DFT results

Calculations on α-GaPO4 (space group P3121) (-1.5% uniaxial strain along [11-20]) with PET-OMAD-S (machine-learned potential) yield a volume of 12.9 Å³/atom. When unstrained GaPO4 (P3121) is measured, the volume is 12.74 Å³/atom (293 K, diffraction). With PBEsol, we obtain for ThCr2B6 (space group Immm, No. 71) (-1% uniaxial strain along [001]) a volume of 9.2 Å³/atom. In the lab, unstrained ThCr2B6 (Immm) shows a volume of 9.67 Å³/atom (diffraction). With non-SCC DFTB (tight binding), we obtain for C2Si (space group P3m1, No. 156) (-1.2% biaxial strain in the (0001) plane) a volume of 9.0 Å³/atom. Calculations on Ti3NbO8 (space group P2/m) (+3% biaxial strain in the (100) plane) with PBE yield a volume of 11.3 Å³/atom. Calculations on BiSi2TaO8 (space group I-4m2, No. 119) with MACE-MPA-0 (machine-learned potential) yield a volume of 11.9 Å³/atom. Calculations on 2H-CuAlO2 (space group P6_3/mmc, No. 194) with rigid-ion Morse (force field) yield a volume of 9.8 Å³/atom. When it is measured, the volume is 9.99 Å³/atom (diffraction). Calculations on GaS (space group P-6m2, No. 187) (+1.5% biaxial strain in the (0001) plane) with LDA yield a volume of 21.1 Å³/atom. When unstrained GaS (P63/mmc) is measured, the volume is 21.57 Å³/atom (diffraction). With PBEsol, we obtain for ordered SnS1.25Se0.5Te0.25 (space group Cm, No. 8) a volume of 25.2 Å³/atom. Calculations on ordered In0.75Ga0.25Sb0.5P0.5 (space group Cmm2, No. 35) (at 2 GPa) with PBEsol yield a volume of 27.3 Å³/atom. Calculations on BaSrTi2O6 (space group Amm2) (-1.5% uniaxial strain along [010]) with PET-OMAD-S (machine-learned potential) yield a volume of 12.2 Å³/atom. With WC, we obtain for MgCu2 (space group I4/mmm, No. 139) a volume of 13.7 Å³/atom. As measured, MgCu2 (Fd-3m) has a volume of 14.42 Å³/atom (diffraction). With LDA, we obtain for ordered Si0.5Ge0.5 (space group P3m1, No. 156) a volume of 20.9 Å³/atom. Calculations on Li2BaMgAsPO8 (space group P3, No. 143) with PBEsol yield a volume of 11.6 Å³/atom. With PET-OMat-S (machine-learned potential), we obtain for RuCuAl6 (space group P-6m2, No. 187) a volume of 15.5 Å³/atom. With GFN1-xTB (tight binding), we obtain for ordered GaP0.25As0.75 (space group Amm2, No. 38) (+1.2% uniaxial strain along [100]) a volume of 23.7 Å³/atom. Calculations on D03 Mn3Ga (-0.5% biaxial strain in the (001) plane) with SevenNet-l3i5 (machine-learned potential) (remark: not the ground state) yield a volume of 11.9 Å³/atom.